formula; symmetry; system; theory; remark; result; measured
NiGa₂S₄ (nickel gallium sulfide); C2/m, monoclinic; -; r2SCAN+rVV10; -; heat of formation -0.81 eV per atom; -
rubidium potassium scandium bromide RbK₂ScBr₆; R3, rhombohedral; -; r²SCAN; -; heat of formation -2.09 eV per atom; -
intermetallic LaPd₄Au; Cmmm, orthorhombic; on the lattice of LaPd4Cu; LDA; -; mean density of states in a window of roughly ±0.2 eV centred on E_F 0.588 states/eV per atom; -
intermetallic ZrFe₄Au; F-43m, cubic; -1.5% biaxial strain in the (001) plane; r²SCAN; -; "ρ_calc 10.17 g cm⁻³; average nearest-neighbor distance 2.562 Å; minimum first-shell distance around Au 2.857 Å; maximum first-shell Au–neighbour separation r_max 3.005 Å; strain along the (001) plane normal 1.457 %"; -
intermetallic VPd₃; Pm-3m, cubic; -; r²SCAN; -; mean atomic volume 14.6 A^3/atom; VPd3 (I4/mmm): volume 14.34 Å³/atom (diffraction)
K₂Fr₄IBr₅; Cm, monoclinic; -; r²SCAN; doubtful; hole effective mass (harmonic mean over directions) 2.778 m₀; -
calcium copper arsenide CaCu₂As₂; P-3m1, trigonal; -; r²SCAN; -; lowest ω_opt(Γ) (< 0 if imaginary) 56.59 1/cm; -
wurtzite zinc oxide; -; -1% uniaxial strain along [1-100]; r²SCAN; -; "a-axis length 3.215 Å; unit-cell edge length c 5.225 Å; ρ_calc 5.737 g cm⁻³; average nearest-neighbor distance 1.969 Å; minimum first-shell distance around Zn 1.969 Å; maximum first-shell Zn–neighbour separation r_max 1.977 Å"; "unstrained ZnO (hexagonal, P63mc): density 5606 kg/m³ (293 K); unstrained ZnO (wurtzite, P63mc): a = 3.25, c = 5.206 Å (powder, biosynthesised at pH 12, crystallite size about 15 nm, X-ray diffraction)"